* Ba3In4O9 (space group No. 155): AM05 (remark: doubtful: it includes the strain energy of another functional's geometry) E_form -1.96 eV atom⁻¹
* HfTi4S10 (space group C2/m): r2SCAN+rVV10 lowest optical phonon frequency at Γ (imaginary shown as negative) 14.31 cm^-1
* Sr4BaO5 (space group I4/mmm): HSE06 calculated energy gap 3.65 eV
* AlB2-type ScZn2, biaxial ε_∥ = -3%, (0001) plane: r2SCAN (remark: without LO-TO splitting) maximum zone-center phonon frequency (no LO-TO splitting) 256 cm^-1
* TiAl3-type Pd3In, biaxial ε_∥ = -1%, (110) plane: PET-OMAD-S (machine-learned potential) lowest optical phonon frequency at Γ (imaginary shown as negative) 136.1 cm^-1
* InSc3N2As2 (space group No. 156): r2SCAN density of electronic states g(E) within roughly 0.2 eV on either side of the Fermi level 0.433 states/eV per atom
* HfZrNiS4 (space group Cm): AM05+U energy relative to the composition-weighted average of Zr2NiS4 and Hf2NiS4 in their Cm forms 3.976 meV atom⁻¹
* AgInSn (space group No. 26): r2SCAN calculated energy gap 0.00 eV
* Mo2IrRh (space group No. 123), biaxial ε_∥ = +0.8%, (001) plane: optB88-vdW density of electronic states g(E) within roughly 0.2 eV on either side of the Fermi level 0.560 states/eV per atom, ⟨v_F⟩ 6.616 10⁵ m/s, elastic strain energy 2.763 meV atom⁻¹, average in-plane stress (σ_xx + σ_yy)/2 (tensile > 0) 3.777 GPa
* YScIn2N4 (space group No. 139), P = 16 GPa: HSE06 relative change in volume ΔV/V_0 -7.028 %
* Mg3BiI3 (space group No. 6): r2SCAN V/N 40.7 Å³/atom
* Rb3KO2 (space group No. 115): LDA electron effective mass 0.34 m_0
* MgCd3S3Se (space group No. 156), P = 4 GPa: HSE06 relative change in volume ΔV/V_0 -6.040 %
* Cd2Br3Cl3 (space group C2): TASK calculated energy gap 3.35 eV
* ReFeCo (space group No. 156): LDA net magnetization 0.72 μB/atom
* Ga2BP3 (space group No. 156), biaxial ε_∥ = -0.75%, (0001) plane: PBEsol elastic strain energy 1.365 meV atom⁻¹, average in-plane stress (σ_xx + σ_yy)/2 (tensile > 0) -1.678 GPa
* AgTlTe (space group No. 62): r2SCAN a 8.796 Å, b lattice parameter 4.910 Å, cell length c 7.918 Å, density 8.544 g/cc, average nearest-neighbor distance ⟨d_NN⟩ 2.998 Å; vs experiment: a = 8.754, b = 4.854, c = 7.75 Å (diffraction, on the paper's own axes)
* CdSbP (space group No. 5): LAK (remark: doubtful: it includes the strain energy of another functional's geometry) E_form -0.06 eV atom⁻¹
* CdZn3S4 (space group No. 38): r2SCAN+D3(BJ) (remark: doubtful: it includes the strain energy of another functional's geometry) E_form -0.96 eV atom⁻¹
* Cs2PbClI3Br2 (space group No. 42): PET-OMat-S (machine-learned potential) (remark: doubtful: the cell and its end members may not have kept one structure) energy relative to the composition-weighted average of Cs2PbClBr5 and Cs2PbClI5 in their I4mm forms 2.513 meV atom⁻¹
* ZrTiNbN3 (space group No. 149): PBEsol elastic modulus C33 611.1 GPa, elastic modulus C44 158.3 GPa, Poisson's ratio (Voigt–Reuss–Hill average) 0.249, longitudinal wave velocity of the polycrystalline aggregate 8.481 km s⁻¹, v_t (polycrystal) 4.905 km s⁻¹, elastic Debye temperature θ_D 732.7 K
* Rh4Ni2AlIn5 (space group I4/mmm): MACE-MPA-0 (machine-learned potential) V/N 16.0 Å³/atom
* Zr2VC3 (space group No. 123): HISS calculated energy gap 0.00 eV
* Sr2BiSbO6 (space group No. 148), P = 2 GPa: r2SCAN (remark: without LO-TO splitting) maximum zone-center phonon frequency (no LO-TO splitting) 697 cm^-1